DFT results

HfZrC2 in P4/mmm, (110) surface, 4.6 Å film by DFT (LDA) -> surface energy σ 2.12 J/m2
CuCrBr₄ in #10, sulfur-for-bromine substitution (S_Br) (next to 1 Cr and 2 Cu), 1 out of 16 by DFT (r2SCAN) (remark: doubtful: it includes the strain energy of another functional's geometry) -> substitutional energy 0.59 eV
Ga₃P₂As in #44, (100)-oriented surface, film 7.8 angstroms in thickness by DFT-PBE (remark: doubtful: it includes the strain energy of another functional's geometry) -> surface energy σ 0.66 J/m2
CuPt in #123 by MACE-MPA-0 (machine-learned potential) -> cell volume per atom 13.8 Å3/atom
CdZnW2O8 in P2 by DFT-PBEsol -> cell volume per atom 11.8 Å3/atom
WTiC₂ in #187, (112̄0)-oriented surface, film 5.4 angstroms in thickness by DFT-PBEsol -> calculated band gap Eg 0.00 eV
RuCo₂AgAl₄ in #166 by PW91 -> electronic density of states near the Fermi level (within about 0.4 eV) 0.481 states/eV per atom, spin polarisation near the Fermi level -10.33 %, largest local spin magnetic moment μ_spin 0.540 μB
B1 AgCl, cesium-for-silver substitution (Cs_Ag), 1 out of 16 by TPSS (remark: doubtful: it includes the strain energy of another functional's geometry) -> substitutional energy -3.29 eV
CaI₂ in #58, (001)-oriented surface, film 9.1 angstroms in thickness by DFT (r2SCAN) -> electron affinity 2.15 eV
LiHg₃, slab model of the (0001) surface, approximately 7 Å thick, with Cu on the outermost Hg sites by DFT (r2SCAN) (remark: doubtful) -> electronic density of states near the Fermi level (within about 0.2 eV) 0.300 states/eV per atom
RuCuAl₄ in #123, neutral antisite ruthenium on the aluminum sublattice (Ru_Al), 24-atom supercell, elemental reference states by DFT-PBEsol -> E_f 0.82 eV
PdAs₂ in #139, neutral arsenic vacancy (V_As), 27 atoms per supercell by TPSS -> electronic density of states near the Fermi level (within about 0.4 eV) 0.367 states/eV per atom
wurtzite GaAs in #186, (112̄0)-oriented surface, film 10.0 angstroms in thickness by DFT-PBEsol -> IP 5.13 eV; vs experiment: GaAs (F-43m): ionisation energy 5.47 eV (vacuum-cleaved surface)
Hf₂Ti₂NbN₅ in #160, tungsten-for-niobium substitution (W_Nb), 1 out of 4 by DFT (r2SCAN) -> substitutional energy 2.36 eV
C in Fd-3m by DFT (r2SCAN) -> highest phonon frequency at q = 0 for the cell used in the calculation 1324 cm-1
Li₂ZnSi₃ in #156, (112̄0)-oriented surface, film 8.1 angstroms in thickness by DFT-PBE -> E_vac − EF 4.06 eV
CuAl2-type Ta₂Ni, (101)-oriented surface, film 9.6 angstroms in thickness by DFT-PBE -> avg. NN distance rNN 2.543 Å, vertical distance between the film's topmost and bottommost nuclei 7.960 Å, minimum nearest-neighbour distance 2.434 Å
Sr3As4 in Fdd2 by HSE06@PBE -> calculated lowest direct band-gap energy E_dir 1.395 eV
Al3GaN4 in Pm-3m, neutral N interstitial, 32-atom cell, from the pure elements by DFT-PBEsol -> E_f 4.81 eV
Hg₂SeTe in #156, (112̄0)-oriented surface, film 9.1 angstroms in thickness by DFT-PBE -> surface energy σ 0.06 J/m2
Ni₂CuSn in #38, germanium-for-tin substitution (Ge_Sn) (site 1 of 2), 1 out of 8 by DFT (r2SCAN) (remark: doubtful: it includes the strain energy of another functional's geometry) -> substitutional energy -0.05 eV
TiTaRuCo in #99 by PET-OMat-S (machine-learned potential) -> ΔEf -0.40 eV atom⁻¹
CaCo2As2 in I4/mmm, (101) surface, 11.2 Å film by DFT-PBE -> surface energy σ 0.99 J/m2
TaNb in Cmmm by WC -> calculated band gap Eg 0.00 eV
Bi₂Sb₄Se₆Te₃ in #12, 2D sheet, 1 layer thick by PET-MAD-S 1.6+D3(BJ) (machine-learned potential) -> cleaving energy 0.35 J/m2
3R-MoSSe, 2D sheet, 1 layer thick by DFT (LDA) (remark: doubtful) -> electron affinity 3.84 eV
In₂GaAs₂Sb in #156, (112̄0)-oriented surface, film 4.4 angstroms in thickness by DFT (LDA) (remark: doubtful: it includes the strain energy of another functional's geometry) -> surface energy σ 0.48 J/m2
Sb2Se3 in Pnma, sheet, 2 layers by hybrid DFT (HSE06) -> IP 5.33 eV; vs experiment: Sb2Se3 (orthorhombic, Pbnm setting, Pnma): ionisation energy 5.13 eV ((100) face, XPS valence band edge and secondary electron cut-off)
TaNbS₄ in #10 by DFT (LDA) (remark: doubtful: it includes the strain energy of another functional's geometry) -> formation energy referenced to the P3̄m1 phases of TaS₂ and NbS₂ -1.774 meV per atom
SrCu₂O₃ in #65 by WC (remark: doubtful: it includes the strain energy of another functional's geometry) -> ΔEf -1.40 eV atom⁻¹
GaN in #166, (112̄0)-oriented surface, film 7.9 angstroms in thickness by PBE+D3(BJ) (remark: doubtful: it includes the strain energy of another functional's geometry) -> surface energy σ 1.91 J/m2
Sc4Al3GaO12 in R3 by DFT-PBEsol -> formation energy referenced to the R32 phases of ScAlO₃ and ScGaO₃ -0.051 meV per atom